## trigonal Hf2TiS4Se2 in P3m1, no. 156
HSE06+D3 results
lattice constant a: 3.591 Å
lattice constant c: 18.21 Å
density: 5.640 g/cm³
mean distance to the nearest neighbour: 2.523 Å

## cubic pyrochlore calcium pyrotantalate, uniaxial strain ∥ [111]: +1.6%
hybrid DFT (HSE06) results
lattice constant a: 10.47 Å
density: 6.407 g/cm³
mean distance to the nearest neighbour: 2.053 Å
shortest distance from Ta to its first shell of neighbours: 1.967 Å
longest distance from Ta to its first shell of neighbours: 1.990 Å
mean transverse strain: -0.320 %
lab value: unstrained Ca2Ta2O7 (pyrochlore, Fd-3m): a = 10.42 Å

## InAl3As2P2 in P3m1, -1% uniaxial strain along [11-20]
hybrid DFT (HSE06) results
lattice constant a: 4.008 Å
lattice constant c: 13.20 Å
density: 3.712 g/cm³
mean distance to the nearest neighbour: 2.416 Å
shortest distance from P to its first shell of neighbours: 2.366 Å
longest distance from P to its first shell of neighbours: 2.500 Å

## HfMn2Zn3 in P4/mmm
DFT-PBEsol results
lattice constant a: 3.045 Å
lattice constant c: 9.344 Å
density: 9.288 g/cm³
mean distance to the nearest neighbour: 2.618 Å

## tetragonal Ti3MoC4 in I4/mmm, no. 139
DFT (r2SCAN) results
lattice constant a: 4.317 Å
lattice constant c: 8.676 Å
density: 5.906 g/cm³
mean distance to the nearest neighbour: 2.152 Å

## tetragonal Fe5Co4Pt in P4/mmm, no. 123, uniaxial strain ∥ [001]: +1.2%
DFT-PBEsol results
lattice constant a: 2.739 Å
lattice constant c: 15.29 Å
density: 10.28 g/cm³
mean distance to the nearest neighbour: 2.441 Å
shortest distance from Pt to its first shell of neighbours: 2.661 Å
longest distance from Pt to its first shell of neighbours: 2.739 Å

## Sc3Ag3VTe8 in R-3m, at 1.5 GPa
DFT-PBEsol results
lattice constant a: 7.897 Å
lattice constant c: 21.31 Å
density: 6.623 g/cm³
mean distance to the nearest neighbour: 2.826 Å
shortest distance from Ag to its first shell of neighbours: 2.907 Å
longest distance from Ag to its first shell of neighbours: 2.917 Å

## monoclinic MnTaSe3 in P21/m, no. 11, under 4 GPa pressure
rVV10 results
lattice constant a: 6.722 Å
lattice constant b: 3.398 Å
lattice constant c: 9.101 Å
density: 7.974 g/cm³
mean distance to the nearest neighbour: 2.511 Å
shortest distance from Mn to its first shell of neighbours: 2.436 Å

## PbGe3 in P-4m2, +1% biaxial strain in the (110) plane
DFT (r2SCAN) results
lattice constant a: 4.227 Å
lattice constant c: 6.135 Å
density: 6.441 g/cm³
mean distance to the nearest neighbour: 2.569 Å
shortest distance from Ge to its first shell of neighbours: 2.524 Å
longest distance from Ge to its first shell of neighbours: 2.705 Å

## CoRu2Cu in P4/mmm
DFT-PBEsol results
lattice constant a: 2.570 Å
lattice constant c: 7.346 Å
density: 11.11 g/cm³
mean distance to the nearest neighbour: 2.538 Å

## CaAg2Ge2 in I4/mmm, +4.5% biaxial strain in the (001) plane
DFT (r2SCAN) results
lattice constant a: 4.513 Å
lattice constant c: 10.46 Å
density: 6.251 g/cm³
mean distance to the nearest neighbour: 2.711 Å
shortest distance from Ca to its first shell of neighbours: 3.411 Å
longest distance from Ca to its first shell of neighbours: 3.454 Å
lab value: unstrained CaAg2Ge2 (I4/mmm): a = 4.33, c = 10.93 Å (diffraction)

## tetragonal BaMoS4 in I41/a, no. 88, (001) biaxial strain, ε = +0.8%
hybrid DFT (HSE06) results
lattice constant a: 6.508 Å
lattice constant c: 16.34 Å
density: 3.470 g/cm³
mean distance to the nearest neighbour: 2.356 Å
shortest distance from S to its first shell of neighbours: 2.175 Å
longest distance from S to its first shell of neighbours: 2.175 Å

## hexagonal Ti3IrCu2Al3 in P-62m, no. 189, under 12 GPa pressure
DFT (r2SCAN) results
lattice constant a: 6.121 Å
lattice constant c: 3.900 Å
density: 7.135 g/cm³
mean distance to the nearest neighbour: 2.435 Å
mean distance from the Ti site to its 15 nearest neighbours: 2.896 Å

## tetragonal LiLuO2 in I41/amd, no. 141, (110) biaxial strain, ε = +0.75%
hybrid DFT (HSE06) results
lattice constant a: 4.366 Å
lattice constant c: 10.24 Å
density: 7.278 g/cm³
mean distance to the nearest neighbour: 2.202 Å
shortest distance from Lu to its first shell of neighbours: 2.202 Å
longest distance from Lu to its first shell of neighbours: 2.270 Å
lab value: unstrained LiLuO2 (tetragonal, I41/amd): a = 4.37, c = 9.9 Å (powder)

## monoclinic Ba2MnB2O6 in C2/m, no. 12, spin polarization neglected
DFT (r2SCAN) results
remark: doubtful
lattice constant a: 9.247 Å
lattice constant b: 5.325 Å
lattice constant c: 6.179 Å

## beta-bismuth iron oxide, under 2 GPa pressure
DFT (r2SCAN) results
remark: not the ground state
lattice constant a: 5.659 Å
lattice constant b: 7.790 Å
lattice constant c: 5.425 Å
density: 8.687 g/cm³
mean distance to the nearest neighbour: 2.080 Å
shortest distance from Fe to its first shell of neighbours: 2.027 Å
lab value: BiFeO3 (R3c) at ambient pressure: density = 8.31 g/cm³ (polycrystal, pycnometer)